How well do first-principles methods describe K3NaP2O6F2 (P-3m1)?

Volume: lab: 15.14 Å³/atom (diffraction) | calculated: r²SCAN+rVV10 14.57 Å³/atom; HSE06 15.39 Å³/atom; r2SCAN 14.93 Å³/atom
Lattice constant a: lab: 5.761 Å (diffraction) | calculated: r2SCAN 5.731 Å; HSE06 5.789 Å
Lattice constant c: lab: 7.374 Å (diffraction) | calculated: r2SCAN 7.352 Å; HSE06 7.425 Å